1. filled skutterudite BaFe4Sb12: PBEsol lattice constant a 9.103 Å; vs experimental value: a = 9.201 Å (polycrystal, powder X-ray diffraction)
2. Au3Ag8 (space group C2/m): r2SCAN lattice constant a 9.184 Å, lattice constant b 4.115 Å, lattice constant c 10.46 Å, density 12.66 g/cm³, mean distance to the nearest neighbour 2.896 Å, β of the conventional cell 105.3 °
3. Pb8 Se5 Te3 (space group P2/m, #10), lithium on the lead site (LiPb) (site 3 of 4), 1 in 16: PBEsol lattice constant a 7.548 Å, lattice constant b 4.361 Å, lattice constant c 14.56 Å, mean distance from the doped site to its 6 nearest neighbours 2.989 Å, change in volume per atom -2.312 %
4. Ruddlesden-Popper Ba2ZrO4 (space group I4/mmm, #139), calcium on the zirconium site (CaZr), 1 in 5: r2SCAN lattice constant a 4.246 Å, lattice constant c 13.39 Å, mean distance from the doped site to its 6 nearest neighbours 2.257 Å, change in volume per atom 1.808 %
5. Cu2Ga2Se3Te (space group C2), Hg substituting for Ga, 25% Hg: r2SCAN lattice constant a 12.88 Å, lattice constant b 5.731 Å, lattice constant c 5.727 Å, mean distance from the doped site to its 4 nearest neighbours 2.672 Å, change in volume per atom 2.661 %
6. Cd1 Mg2 Te6 Zn3 (space group P1, #1), copper on the magnesium site (CuMg) (site 2 of 2), 1 in 4: r2SCAN lattice constant a 4.359 Å, lattice constant b 7.282 Å, lattice constant c 11.76 Å, mean distance from the doped site to its 4 nearest neighbours 2.602 Å, change in volume per atom -2.538 %
7. TiWMo2Si8 (space group P4/mmm): r2SCAN lattice constant a 3.197 Å, lattice constant c 15.87 Å
8. Hf1 Pt2 Se8 Sn1 (space group C2/m, #12): r2SCAN+rVV10 lattice constant a 23.79 Å, lattice constant b 3.745 Å, lattice constant c 6.566 Å
9. C5 Hf2 W1 Zr2 (space group R3m, #160), niobium on the hafnium site (NbHf) (site 2 of 2), 1 in 6: r2SCAN lattice constant a 3.248 Å, lattice constant c 39.84 Å, mean distance from the doped site to its 6 nearest neighbours 2.274 Å, change in volume per atom -0.517 %
10. C2 Si1 Ti1 (space group Pmc2_1, #26): r2SCAN lattice constant a 3.233 Å, lattice constant b 5.871 Å, lattice constant c 4.821 Å
11. Nb2CN (space group P-6m2): r2SCAN lattice constant a 3.036 Å, lattice constant c 10.95 Å
12. D019 WIr3 (space group P6_3/mmc, #194), nickel on the iridium site (NiIr), 1 in 18: r2SCAN lattice constant a 5.492 Å, lattice constant c 4.387 Å, mean distance from the doped site to its 12 nearest neighbours 2.709 Å, change in volume per atom -0.839 %
13. cubic boron monoarsenide (space group F-43m, #216), phosphorus on the boron site (PB), 1 in 27: r2SCAN lattice constant a 4.810 Å, mean distance from the doped site to its 4 nearest neighbours 2.322 Å, change in volume per atom 1.676 %
14. Co4 Ti3 Zn1 (space group R-3m, #166), niobium on the titanium site (NbTi) (14-fold site), 1 in 12: r2SCAN lattice constant a 4.163 Å, lattice constant c 20.46 Å, mean distance from the doped site to its 14 nearest neighbours 2.738 Å, change in volume per atom 0.868 %
15. Ag2Cr3TaS8 (space group P2/m): r2SCAN (remark: not the ground state) lattice constant a 6.021 Å, lattice constant b 6.964 Å, lattice constant c 6.435 Å
16. BiVO4 (bismuth orthovanadate) (space group Pnna, #52), molybdenum on the vanadium site (Mo_V), 1 in 8: r2SCAN lattice constant a 5.718 Å, lattice constant b 11.18 Å, lattice constant c 4.882 Å, mean distance from the doped site to its 4 nearest neighbours 1.844 Å, change in volume per atom 0.286 %
17. Fe3Ge (space group Pm-3m), Pd substituting for Ge, 1 in 8: r2SCAN (remark: doubtful: the k-mesh, or the interpolation on it, may be too coarse) lattice constant a 3.658 Å, mean distance from the doped site to its 12 nearest neighbours 2.616 Å, change in volume per atom -0.742 %
18. CaAgAl6 (space group P4/mmm), Ga substituting for Al (4-fold site), 1 in 24: r2SCAN lattice constant a 4.279 Å, lattice constant c 8.686 Å, mean distance from the doped site to its 4 nearest neighbours 2.630 Å, change in volume per atom -0.108 %
19. Al3 In1 N4 (space group Amm2, #38): r2SCAN lattice constant a 3.193 Å, lattice constant b 6.421 Å, lattice constant c 9.076 Å
20. Sb2Te3 (antimony tritelluride) (space group C2/m, #12): r2SCAN+D3(BJ) lattice constant a 7.416 Å, lattice constant b 4.280 Å, lattice constant c 10.61 Å, density 6.354 g/cm³, mean distance to the nearest neighbour 3.031 Å, mean distance from Sb to its 6 nearest neighbours 3.080 Å; vs experimental value: Sb2Te3 (R-3m): density 6.5 g/cm³ (300 K)
21. MnFe2Pt2Ni (space group P4/mmm): PBEsol (remark: not the ground state) lattice constant a 2.685 Å, lattice constant c 10.71 Å, density 13.23 g/cm³, mean distance to the nearest neighbour 2.573 Å, shortest distance between two atoms 2.488 Å
22. Fe1 O3 Zn1 (space group R-3, #148), indium on the zinc site (InZn), 1 in 8: r2SCAN lattice constant a 5.050 Å, lattice constant c 13.76 Å, mean distance from the doped site to its 3 nearest neighbours 2.101 Å, change in volume per atom 1.919 %
23. Sc2C (discandium carbide) (space group P-3m1, #164), zirconium on the scandium site (ZrSc), 1 in 18: r2SCAN lattice constant a 3.322 Å, lattice constant c 5.646 Å, mean distance from the doped site to its 3 nearest neighbours 2.237 Å, change in volume per atom -0.268 %
24. NiAs-type IrSb: r2SCAN lattice constant a 4.028 Å, lattice constant c 5.559 Å, density 13.35 g/cm³, mean distance to the nearest neighbour 2.709 Å, shortest distance between two atoms 2.709 Å; vs experimental value: a = 3.987, c = 5.521 Å (NiAs type)